DFT results

## Hf3Se4 (Cmmm)
r²SCAN results
energy of formation: -1.28 eV per atom

## chalcopyrite AgInSe2 (I-42d)
r2SCAN+rVV10 results
energy of formation: -0.50 eV per atom
experiment: formation enthalpy = -241.8 kJ/mol

## MoMgN2 (R-3m, #166)
r²SCAN results
energy of formation: -0.80 eV per atom

## SnAl2O5 (Cmcm, #63)
r²SCAN results
energy of formation: -2.67 eV per atom

## wurtzite zinc telluride
r²SCAN results
energy of formation: -0.56 eV per atom
experiment: ZnTe (zincblende, F-43m): formation enthalpy = -119.2 kJ/mol, or -0.6177 eV/atom (298 K)

## Bi2Pb5S8 (C2/m, #12)
r2SCAN+rVV10 results
energy of formation: -0.59 eV per atom

## La3Mo14O30 (P1)
r2SCAN+U results
energy of formation: -2.25 eV per atom

## Si3As4 (I-42m)
r²SCAN results
energy of formation: -0.05 eV per atom

## tantalum oxyphosphate (Pnma, #62), spin-restricted
r2SCAN+U+rVV10 results
energy of formation: -2.87 eV per atom

## Ni2Li2Si (R-3m, #166)
r²SCAN results
energy of formation: -0.34 eV per atom

## Zr4AsTe5 (C2/m, #12)
r2SCAN+rVV10 results
energy of formation: -1.11 eV per atom

## Co6FeMn5 (Cmmm, #65)
r²SCAN results
energy of formation: -0.14 eV per atom

## SnBi2Se4 (R-3m, #166)
r2SCANh results
energy of formation: -0.41 eV per atom

## Sn2Zn2As3P (C2, #5)
r²SCAN results
energy of formation: -0.26 eV per atom

## Cu4Ni2Sr3P6 (I4/mmm, #139)
r²SCAN results
energy of formation: -0.72 eV per atom

## Al2InP3 (Cc, #9)
r²SCAN results
energy of formation: -0.62 eV per atom

## Ti2MnS6 (C2/m, #12)
r²SCAN results
energy of formation: -1.24 eV per atom

## K2GeTeO6 (R3, #146)
r²SCAN results
energy of formation: -1.65 eV per atom

## Th2C (R-3m, #166)
r²SCAN results
energy of formation: -0.26 eV per atom

## ordered Sb2Te1.5Se1.5 (Cm, #8)
vdW-DF-cx results
energy of formation: -0.20 eV per atom

## Co2FeAl (Fm-3m)
r²SCAN results
energy of formation: -0.39 eV per atom
experiment: Co2FeAl (alloy, Pm-3m): formation enthalpy = -90 kJ/mol (298 K, high-temperature direct synthesis calorimetry)

## Cu2ScSi2 (I4/mmm, #139)
r²SCAN results
energy of formation: -0.53 eV per atom

## CoNb4Si (P4/mcc, #124)
r²SCAN results
energy of formation: -0.35 eV per atom

## Cr3Te2S2 (C2/m, #12)
r²SCAN results
energy of formation: -0.73 eV per atom

## bismuth metasilicate (Cmc2_1, #36)
r2SCAN+rVV10 results
energy of formation: -2.05 eV per atom

## Bi6SbO12 (R-3, #148)
r²SCAN results
energy of formation: -1.28 eV per atom

## Co3Fe2 (I4/mmm, #139)
r²SCAN results
energy of formation: -0.18 eV per atom

## CuNa4O3 (Cc, #9)
r2SCAN+U+rVV10 results
energy of formation: -1.28 eV per atom

## ReNa4N3 (Cc, #9)
r²SCAN results
energy of formation: -0.43 eV per atom

## Ag3Ti (P4/nmm, #129)
r²SCAN results
energy of formation: -0.03 eV per atom

## Ga3CuNi4 (P4/mmm, #123)
r²SCAN results
energy of formation: -0.30 eV per atom

## ZnAl2GeN4 (I-42m)
r2SCAN+rVV10 results
energy of formation: -1.03 eV per atom